DFT results

According to r2SCAN+U, Sr₂LaFe₃O₉ (space group P-3m1, no. 164) has a net magnetic moment of 0.00 μB per atom.

At the r2SCAN meta-GGA level, Mg₂ScO₂(BO₃) (space group Pbam, no. 55) shows a mean Bader charge (Mg) of 1.76 e, a mean Bader charge (Sc) of 2.08 e, a mean Bader charge (B) of 2.41 e and a mean Bader charge (O) of -1.60 e.

At the r2SCAN meta-GGA level, Ca3MgAl (space group Pm-3m) shows a mean Bader charge (Ca) of 1.19 e, a mean Bader charge (Mg) of -1.19 e and a mean Bader charge (Al) of -2.38 e.

According to HSE06 hybrid DFT, double perovskite La₂ZnIrO₆ has a sizes of the largest moments within atomic spheres (Ir) of 0.51 μB. When La2ZnIrO6 (P21/c) is measured, the ordered moment is 0.87 μB (monoclinic double perovskite, for Ir, 1.8 K, neutron powder diffraction).

According to r2SCAN meta-GGA, Sr₂Ga₃ (space group Fdd2, no. 43) has a nearest neighbours (Ga–Ga) of 2.68 Å and a nearest neighbours (Sr–Ga) of 3.22 Å.

According to r2SCAN+rVV10, C₁₀H₈CuN₂O₆V₂ (space group P-1, no. 2) has a calculated least direct gap of 1.50 eV.

According to r2SCAN+rVV10, SrLa₂Te₄ (space group Imma, no. 74) has a hole mass (along b) of 0.83 m_e, a hole mass (along c) of 1.6 m_e and a hole mass (along a) of 2.2 m_e.

At the HSE06 hybrid DFT level, NiSbO(PO₄)₂ (space group Pnma, no. 62) shows a sizes of the largest moments within atomic spheres (Ni) of 0.97 μB.

According to r2SCAN meta-GGA, SrCoZn₃ (space group Pm-3m, no. 221) has a reflectance (450 nm) of 39 %, a reflectance (550 nm) of 49 %, a reflectance (633 nm) of 55 % and a reflectance (650 nm) of 54 %.

At the r2SCAN+rVV10 level, C5H11NO (space group P21/c) shows a distance to the next valence band of 0.00 eV.

According to r2SCAN+rVV10, La₄SnSb₂ (space group I-42d, no. 122) has a net magnetic moment of 0.00 μB per atom.

According to r2SCAN meta-GGA, MgZrCu (space group I4mm, no. 107) has a states at the Fermi level of 0.71 per eV per atom.

At the HSE06 hybrid DFT level, MgSb4Se7 (space group C2/m) shows a calculated band gap of 0.73 eV.

According to r2SCAN meta-GGA, HfTa₃Mo₄ (space group P4/mmm, no. 123) has an elastic constant (C11) of 291 GPa, an elastic constant (C12) of 207 GPa, an elastic constant (C13) of 159 GPa, an elastic constant (C33) of 330 GPa, an elastic constant (C44) of 42.3 GPa and an elastic constant (C66) of 79.4 GPa.

At the r2SCAN meta-GGA level, LaNiPtSn₂ (space group P4/nmm, no. 129) shows a quadrupole coupling size (Ni) of 5.58 MHz and a highest NQR line (Ni) of 2.79 MHz.

According to HSE06 hybrid DFT, Ir₂Si (space group Pnma, no. 62) has a calculated band gap of 0.00 eV.

At the r2SCAN meta-GGA level, MoPt₂GeSi₂ (space group Pmc2₁, no. 26) shows an elastic constant (C11) of 307 GPa, an elastic constant (C12) of 148 GPa, an elastic constant (C13) of 140 GPa, an elastic constant (C22) of 327 GPa, an elastic constant (C23) of 106 GPa and an elastic constant (C33) of 358 GPa.

At the r2SCAN meta-GGA level, LaPt4Au (space group F-43m) shows a permittivity at 633 nm (ε1) of 2.7 and a permittivity at 633 nm (ε2) of 17.

At the r2SCAN meta-GGA level, Y₃GeS₂ (space group P-3m1, no. 164) shows a unscreened plasma energy of free electrons of 3.82 eV, a least unscreened plasma energy over polarisations of 3.57 eV, a lowest plasmon of 16.84 eV, a sunlight absorbed by an opaque piece of 59 %, a daylight through a 10 nm film of 47 % and a width of hyperbolic range of 0.00 eV.

At the r2SCAN shifted to the HSE06 gap level, Ca₂GaVO₆ (space group P2₁/c, no. 14) shows a refractive index at 589 nm (perpendicular to the bc plane) of 2.48, a refractive index at 589 nm (along c) of 2.50 and a refractive index at 589 nm (along b) of 2.50.

At the r2SCAN+rVV10 level, AuPaI₆ (space group P-1, no. 2) shows a nearest neighbours (Au–I) of 2.59 Å and a nearest neighbours (Pa–I) of 2.91 Å.

According to r2SCAN meta-GGA, MgNi₃Si₂ (space group P6₃/mmc, no. 194) has a shear modulus of 73.5 GPa, a Young's modulus of 187 GPa, a Poisson ratio of 0.27, a density of 5.80 g/cm³, a hydrostatic bulk modulus of 126 GPa and a universal anisotropy index of 0.52.

According to r2SCAN meta-GGA, ZrCo₂Si₂ (space group I4/mmm, no. 139) has a volume of 13.3 Å³ per atom.

At the r2SCAN + spin-orbit coupling level, Na₂MgHfSe₄ (space group P2/m, no. 10) shows a valence spin splitting of 0.00 meV, a valence spin splitting coefficient α of 0.00 eV Å, a conduction spin splitting of 0.00 meV and a conduction spin splitting coefficient α of 0.00 eV Å.

At the r2SCAN meta-GGA level, ScCrRu₄Ga₂ (space group P4/mmm, no. 123) shows a mean Bader charge (Sc) of 1.51 e, a mean Bader charge (Cr) of 0.88 e, a mean Bader charge (Ru) of -0.75 e and a mean Bader charge (Ga) of 0.30 e.

According to r2SCAN meta-GGA, YV₆Sn₄ (space group R-3m, no. 166) has a plasma frequency of 2.27 eV, a rms Fermi velocity of 2.96 ×10⁵ m/s, a resistivity times mean free path of 29.9 ×10⁻¹⁶ Ω m², a lowest plasma frequency of 1.68 eV, a highest plasma frequency of 2.52 eV and a resistivity times mean free path along best axis of 25.0 ×10⁻¹⁶ Ω m².

According to r2SCAN+rVV10, Cs₂Sn₂SeS₂ (space group C2/m, no. 12) has a field gradient Vzz (Cs) of -7.32 ×10²¹ V/m², a field gradient's asymmetry (Cs) of 0.84, a quadrupole coupling size (Cs) of 0.607 MHz, a highest NQR line (Cs) of 0.120 MHz, a field gradient Vzz (Sn) of -7.52 ×10²¹ V/m² and a field gradient's asymmetry (Sn) of 0.31.

At the r2SCAN meta-GGA level, Y₂MnNi₃P₄ (space group P-4m2, no. 115) shows a mean Bader basin volume (Y) of 14.2 Å³, a mean Bader basin volume (Mn) of 11.6 Å³, a mean Bader basin volume (Ni) of 12.2 Å³ and a mean Bader basin volume (P) of 17.5 Å³.

According to r2SCAN + spin-orbit coupling, RbHgAlF₆ (space group P312, no. 149) has a r2SCAN gap with the coupling of 3.70 eV.

According to r2SCAN meta-GGA, Sc2SnO2 (space group I4/mmm) has a reflectance (450 nm) of 33 %, a reflectance (550 nm) of 37 %, a reflectance (633 nm) of 38 % and a reflectance (650 nm) of 38 %.

According to r2SCAN meta-GGA, LaIr2Al10 (space group Cmcm) has a permittivity at 633 nm (ε1) of 5.1 and a permittivity at 633 nm (ε2) of 33.

According to r2SCAN meta-GGA, LaMgCu₂Zn (space group I-4m2, no. 119) has an absorption of a small sphere in water (400 to 700 nm) of 25 μm²/μm³ and an absorption of a small sphere in water (700 to 1350 nm) of 4.3 μm²/μm³.